LDA predicts that HfTe2 in P63/mmc has a calculated energy band gap of 0.00 eV.

LDA predicts that tetragonal Ga₄PAsSb₂ in I4̄2m (remark: doubtful: the gap is so narrow that the bands may be crossed or inverted) has a calculated energy band gap of 0.10 eV.

HSE06 predicts that wolframite-type nickel molybdate (++− spin pattern) has a calculated energy band gap of 2.75 eV. When NiMoO4 (P2/c) is measured, the band gap is 1.7 eV (polycrystal, 295 K, optical reflectance edge).

PBEsol predicts that rhombohedral SrBaSTe in R3m has a conduction-band effective mass of 0.38 m_0.

PBEsol gives orthorhombic SnBa₃O₄ in Amm2 an E_form of -2.36 eV/atom.

PBEsol gives rhombohedral VGaMg₂O₆ in R3 a density ρ of 4.425 g/cm3, a mean nearest-neighbor separation of 1.867 angstrom, a unit-cell edge length a of 5.024 angstrom, a c-axis length of 13.66 angstrom and an average Ga-site bond length (3 nearest neighbors) of 1.875 angstrom.

HSE06 gives monoclinic Rb₄Te₃Se in Pm (-3% (001) biaxial strain) a d_max from Rb to its first coordination shell of 4.022 angstrom and a lattice strain Δd/d0 of the (001) planes of 2.195 %.

MACE-MPA-0 (machine-learned potential) predicts that monoclinic PtSnZrTe₆ in Cm (remark: without LO-TO splitting) has a highest-frequency Γ mode without LO–TO splitting of 170 1/cm.

r2SCAN+rVV10 predicts that SnPtS4 in P3m1 has a bulk modulus K of 43 GPa.

SevenNet-l3i5 (machine-learned potential) gives monoclinic Ga₄Ba₃Si₂ in C2/m an E_form of -0.48 eV/atom.

MACE-MPA-0 (machine-learned potential) gives tetragonal SnNiN₂ in I4̄2d a Voigt–Reuss–Hill shear modulus of 24.20 GPa, a Hill-averaged Young's modulus of 67.63 GPa, an elastic constant C11 of 121.4 GPa, an elastic constant C12 of 98.16 GPa, an elastic constant C13 of 103.3 GPa and an elastic constant C33 of 144.3 GPa.

HSE06 predicts that trigonal AcLi₂NaP₂ in P3̄m1 (under uniaxial strain of -0.8% in the [0001] direction) has a calculated smallest valence-to-conduction band gap at the same k-point of 1.868 eV, a median optical excitation energy of 4.856 eV, an energy relative to the unstrained structure of 0.353 meV atom⁻¹ and a uniaxial stress (tension positive) of -0.762 GPa.

HSE06 gives monoclinic HfPbRb₂Se₄ in P2/m (in the K₂PbHfSe₄ lattice) a calculated smallest valence-to-conduction band gap at the same k-point of 1.274 eV.

MACE-MPA-0 (machine-learned potential) gives tetragonal WHf₄N₄ in I4/m (+3.6% (100) biaxial strain) an atomic volume of 12.9 A^3/atom.

SG4 gives cubic CuAu in Pm3̄m (ε_biax = +2.4% in the (001) plane, all other strains zero) a density of states N(E) averaged over approximately EF ± 0.2 eV of 0.314 states/eV per atom, an avg. Fermi velocity vF of 10.53 10⁵ m/s, an energy relative to the unstrained structure of 14.30 meV atom⁻¹ and a mean in-plane stress σ∥ (positive = tensile) of 6.852 GPa.

PBEsol gives orthorhombic PbGe₃Se₂Te₂ in Fmm2 (in the Sn₃PbSe₂Te₂ lattice) a hole effective mass (harmonic mean over directions) of 0.156 m_0.